| compound | symmetry | system | functional | remark | result | observed |
|---|---|---|---|---|---|---|
| orthorhombic PtSi | - | (010) facet, 3.6 Å film | PBEsol | - | mean NN distance 2.420 Å; slab thickness between the outermost nuclei 2.625 Å; closest atom–atom distance 2.420 Å | - |
| Sn2GeSi5 | Amm2 | neutral Si-on-Ge antisite, 32-atom cell, from the pure elements | r²SCAN | - | formation enthalpy 0.0 eV | - |
| monoclinic Mg$_{2}$Zn$_{3}$CdO$_{6}$ | #8 | - | SevenNet-l3i5 (machine-learned potential) | - | bulk elastic modulus 117 GPa | - |
| trigonal Si$_{2}$GeSn | #156 | Ga substituting for Si (next to 3 Si and 1 Sn), 12.5% Ga | PBE | - | unit-cell parameter a 4.076 Å; unit cell dimension c 6.905 Å; average bond length at the dopant site (4 nearest neighbors) 2.508 Å; volumetric strain based on volume per atom 0.414 % | - |
| trigonal Mo$_{4}$S$_{5}$Se$_{3}$ | #156 | P substituting for S (site 5 of 5), 1 in 15 | PBE+D3(BJ) | - | ΔE$_{sub}$ 1.5 eV | - |
| triclinic Al$_{2}$GaAs$_{3}$ | #1 | - | HSEsol | - | calculated energy band gap 1.8 eV | - |
| hexagonal SnO$_{2}$ | #180 | - | PBE | - | highest phonon frequency at q = 0 for the cell used in the calculation 852.9 cm^-1 | - |
| orthorhombic Hf$_{2}$SnGeO$_{8}$ | #71 | - | PBE | - | Sn–neighbour distance averaged over the 6 closest atoms 2.094 Å | - |
| rhombohedral Al$_{8}$C$_{4}$S$_{3}$O | #160 | - | PBEsol | doubtful | directionally averaged hole effective mass (harmonic mean) 0.485 m0 | - |
| monoclinic MoSSe | #8 | 2D sheet, 1 layer | rev-vdW-DF2 | - | calculated energy band gap 1.6 eV | MoSSe (P3m1): optical gap = 1.68 eV (film, 1 layer, photoluminescence) |
| trigonal PtNiCuAl$_{2}$ | #156 | (11$\bar{2}$0) facet, 8.1 Å film | PBEsol | - | work function Φ 4.7 eV | - |
| trigonal InAlAs$_{2}$ | #164 | Sn substituting for As, 5.56% Sn | r²SCAN | - | unit-cell parameter a 3.877 Å; unit cell dimension c 6.473 Å; average bond length at the dopant site (6 nearest neighbors) 2.982 Å; volumetric strain based on volume per atom 1.688 % | - |